Within DFT (PBE), Co₄HfZrSi₄ (space group C2/m, no. 12) (+3% uniaxial strain along [100]) is found to have a volume per atom of 13.6 Å3/atom.

Within vdW-DF, HfZrO4 (space group P-4m2) (at 6 GPa) is found to have a volume per atom of 11.4 Å3/atom.

GaAl₃O₆ (space group Cm, no. 8) (+1.5% biaxial strain in the (001) plane) was studied in DFT (PBEsol), where its volume per atom equals 10.0 Å3/atom.

Within DFT (PBEsol), CsBa₂AsBr₂ (space group P6̄m2, no. 187) (-1.5% biaxial strain in the (0001) plane) is found to have a volume per atom of 39.0 Å3/atom.

Within DFT (PBEsol), Hf₃SiO₈ (space group Pmm2, no. 25) is found to have a volume per atom of 10.6 Å3/atom.

O1-NiO2 (space group P-3m1) was studied in DFT (LDA), where its volume per atom equals 9.3 Å3/atom.

Ag₄ClI₃ (space group Cm, no. 8) (at 0.5 GPa) was studied in DFT (PBE), where its volume per atom equals 34.1 Å3/atom.

Within DFT (r2SCAN), CdZnO₂ (space group Cmmm, no. 65) is found to have a volume per atom of 14.7 Å3/atom.

Ti₂CdSi (space group Imma, no. 74) was studied in PET-OMAD-S (machine-learned potential), where its volume per atom equals 15.9 Å3/atom.

CuTaS₃ (space group Amm2, no. 38) was studied in PET-OMAD-S (machine-learned potential), where its volume per atom equals 17.0 Å3/atom. In experiments on CuTaS3 (Pnma), the volume is 19.80 Å³/atom (diffraction).

Within PET-MAD-S 1.6 (machine-learned potential), phenacite-type Ge₃N₄ (started as P63/m) is found to have a volume per atom of 12.3 Å3/atom.

AlW (space group P3m1, no. 156) was studied in DFT (PBEsol), where its volume per atom equals 15.6 Å3/atom.

MoIrSiGe (space group Pmm2, no. 25) was studied in DFT (PBE), where its volume per atom equals 14.3 Å3/atom.

Within DFT (PBEsol), MnFe₃Ni₁₂ (space group P4/mmm, no. 123) (+0.8% biaxial strain in the (001) plane) is found to have a volume per atom of 10.7 Å3/atom.

Hf₄N₃ (space group I4/mmm, no. 139) was studied in DFT (PBEsol), where its volume per atom equals 13.0 Å3/atom.

Within SevenNet-0 (machine-learned potential), Cu₂NiPbS₄ (space group I4̄, no. 82) (-1.6% uniaxial strain along [001]) is found to have a volume per atom of 20.0 Å3/atom.

Within DFT (PBE), Pt₂SiGe (space group Pmc2₁, no. 26) is found to have a volume per atom of 16.2 Å3/atom.

Sn₄S₅Se₃ (space group Cm, no. 8) (-0.8% uniaxial strain along [100]) was studied in DFT (PBEsol), where its volume per atom equals 24.3 Å3/atom.

Sc₂InGaO₆ (space group R32, no. 155) (R32 order with 100% unlike pairs) was studied in SevenNet-0 (machine-learned potential), where its volume per atom equals 11.8 Å3/atom.

TiRuTe (space group F4̄3m, no. 216) was studied in DFT (PBE), where its volume per atom equals 19.2 Å3/atom.

TaSi₃C₄ (space group P3m1, no. 156) (+1.6% uniaxial strain along [0001]) was studied in GFN1-xTB (tight binding), where its volume per atom equals 12.0 Å3/atom.

Li₂PbTiO₄ (space group I4̄m2, no. 119) (at 2 GPa) was studied in DFT (PBEsol), where its volume per atom equals 12.1 Å3/atom.

Within DFT (PBE), KBiZr₂O₆ (space group P4/mmm, no. 123) is found to have a volume per atom of 14.4 Å3/atom.

Within PBE+D3(BJ), HfVSe₄ (space group P2/m, no. 10) is found to have a volume per atom of 21.4 Å3/atom.